Cs2CrI2Cl2 in Cmce was studied in DFT (PBE), where its mass per unit volume equals 3.76 g/cm^3, its E_compound − E_competing phases equals 37 meV atom⁻¹ and its E_coh per atom equals 2.92 eV/atom.
GdBiTe in #139 was studied in r2SCAN+rVV10, where its net magnetization equals 0.0 μB/atom.
When CsMnBr3 (P63/mmc) is measured, the density is 4.33 g/cm³ (CsNiCl3 type, X-ray density). CsMnBr3 in P63/mmc was studied in DFT (r2SCAN), where its mass per unit volume equals 4.29 g/cm^3, its E_compound − E_competing phases equals -33 meV atom⁻¹ and its E_coh per atom equals 3.20 eV/atom.
Experiment gives CaBe2N2 (I4/mcm) a volume of 10.64 Å³/atom (diffraction). Within DFT (PBE), CaBe2N2 in #164 is found to have a mean atomic volume of 9 Å³ per atom.
B2S2O9 in #5 was studied in r2SCAN+rVV10, where its bulk modulus equals 42 GPa.
NaAlTe2 in #140 was studied in HSEsol, where its mean atomic volume equals 28 Å³ per atom.
W2N3 in #166 (no spin) was studied in DFT (r2SCAN), where its mean atomic volume equals 12 Å³ per atom.
NiVSe in #62 (no spin) was studied in DFT (PBE), where its bulk modulus equals 144 GPa.